Computed values

Ge1 Se6 Si1 Sn2 in P21 | GW (G₀W₀@r2SCAN) | calculated electronic band gap: 1.82 eV
As1 Ga1 In4 Sb4 in Imm2, at 3 GPa | r2SCAN | calculated electronic band gap: 0.17 eV
Ga3 In1 N4 in R3m | AM05 | calculated electronic band gap: 0.64 eV [experimental value: Ga3 In1 N4 (alloy, P63mc): band gap = 2.55 eV (film, 105 nm, 295 K, optical transmission)]
S1 Se1 Sn2 Te2 in P3m1, -1% biaxial strain in the (0001) plane | r2SCAN-L | calculated electronic band gap: 0.00 eV